DFT results

At the CHGNet 0.3.0 (machine-learned potential) level, Co₂HfSi₂ [I4/mmm, #139] shows a lowest optical phonon at the zone centre (negative if imaginary) of 46.10 cm⁻¹.
At the r²SCAN level, GaBr2I [P63/mmc] (-0.5% biaxial strain in the (11-20) plane) shows a strain normal to the (11-20) plane of 1.253 %.
At the r²SCAN+rVV10 level, WNi₆Zn [P4/mmm, #123] shows a density of states within about 0.2 eV of the Fermi level of 0.242 states/eV per atom.
Experimentally, CoB (Pnma) has a density of 7.25 g/cm³ (291 K) and a = 5.25, b = 3.042, c = 3.956 Å (powder X-ray diffraction, on the paper's own axes). According to r²SCAN, CoB [Pnma, #62] has a density of 7.666 g/cm³, a mean distance to the nearest neighbour of 1.950 Å, a lattice constant a of 5.113 Å, a lattice constant b of 3.045 Å, a lattice constant c of 3.882 Å and a shortest distance from Co to another atom of 2.064 Å.
At the r²SCAN level, FrLi₃S₂ [P3̄m1, #164] shows a hole mass (harmonic mean over directions) of 2.973 m_e.
According to MACE-MPA-0 (machine-learned potential), LaInS₂ [R3̄m, #166] has a shear modulus (Hill average) of 16.71 GPa, a Young's modulus (Hill average) of 42.98 GPa, an elastic constant C11 of 69.72 GPa, an elastic constant C12 of 21.23 GPa, an elastic constant C13 of 19.55 GPa and an elastic constant C33 of 47.24 GPa.
According to SCAN+rVV10, Au₂B [Pnnm, #58] has a volume of 15.0 Å³/atom.
At the GGA-PBEsol level, Mg2CdZnS4 [P-42m] shows a mean electron mass of 0.20 m_e.
At the LDA level, Ga₇N₂P₅ [R3m, #160] shows a computed band gap of 0.00 eV.
According to HSE, Nb₄Cu [Fmmm, #69] has a computed band gap of 0.00 eV.
When Ir (Fm-3m) is measured, the product of resistivity and mean free path is 3.8 10⁻¹⁶ Ω m² (film, 295 K, by Fuchs' model, Fuchs-Sondheimer fit of resistivity against thickness). At the r²SCAN level, fcc Ir [Fm3̄m, #225] (+1.6% equibiaxial strain in (111)) shows a density of states within about 0.2 eV of the Fermi level of 0.930 states/eV per atom, a mean Fermi velocity of 7.783 10⁵ m/s, a Drude plasma energy (mean over directions) of 10.56 eV, a Drude plasma energy (in the basal plane) of 10.58 eV, a Drude plasma energy (along c) of 10.54 eV and a resistivity times mean free path, ρλ (mean over directions) of 3.783 10⁻¹⁶ Ω m².
At the r²SCAN+rVV10 level, TaOs3 [Pm-3m] shows a volume of 14.9 Å³/atom.
At the optB88-vdW level, CaRuO₄ [I4₁/a, #88] (remark: doubtful: it includes the strain energy of another functional's geometry) shows an energy of formation of -1.88 eV/atom.
At the GGA-PBEsol level, Mg₂Cd₃S₄Se [Imm2, #44] (-0.75% equibiaxial strain in (001)) shows a computed smallest direct gap of 1.565 eV.
According to r²SCAN, TiWMo₂Si₈ [Pmmm, #47] has a volume of 13.5 Å³/atom.
At the GGA-PBEsol level, LiPbBi [P4/nmm, #129] shows an elastic constant C44 of 13.49 GPa, a Poisson's ratio (Hill average) of 0.301, a longitudinal speed of sound in a polycrystal of 2.657 km/s, a transverse speed of sound in a polycrystal of 1.417 km/s and an elastic Debye temperature of 158.5 K.
At the GFN1-xTB (tight binding) level, W₄S₃Se₅ [P3m1, #156] (under biaxial strain of +2.4% in the (0001) plane, other dimensions fixed) (remark: doubtful: it relaxed to a cell whose proportions differ from the given one's by over 8%; without LO-TO splitting) shows a top optical phonon of 405 cm-1.
According to HSE, Al₂WO₆ [P3̄1m, #162] (-3.6% equibiaxial strain in (0001)) has a computed band gap of 4.15 eV.
At the SevenNet-0 (machine-learned potential) level, AgInS₂O₈ [C2/m, #12] shows a bulk modulus of 30 GPa.
At the HSE level, Cs₂SnCl₂I₂ [I4/mmm, #139] (+1.6% equibiaxial strain in (100)) (remark: without LO-TO splitting) shows a top optical phonon of 111 cm-1.
At the PBEsol+DMFT level, AlRu [P4/mmm, #123] shows a largest lasting moment of a d shell in the paramagnet of 0.135 μB, a largest instantaneous moment of a d shell of 1.408 μB and a mass enhancement of the quasiparticles of 1.210.
According to HSE, RuRh [P4/mmm, #123] (remark: doubtful: it includes the strain energy of another functional's geometry) has an energy of mixing from Rh and Ru in the Fm-3m structure of 5.101 meV/atom.
At the HSE level, davemaoite (CaSiO₃) [Pm3̄m, #221] (under biaxial strain of +4.5% in the (110) plane, other dimensions fixed) shows a computed smallest direct gap of 5.262 eV, an energy relative to the unstrained cell of 63.08 meV/atom and a mean in-plane stress, positive in tension of 22.30 GPa.
At the HSE06+BSE level, RbK₂H₂F [I4/mmm, #139] (+1.5% equibiaxial strain in (001)) shows a binding energy of the lowest direct exciton of 1.278 eV, an energy of the lowest bright exciton of 3.647 eV and a refractive index at 589 nm with excitons of 1.821.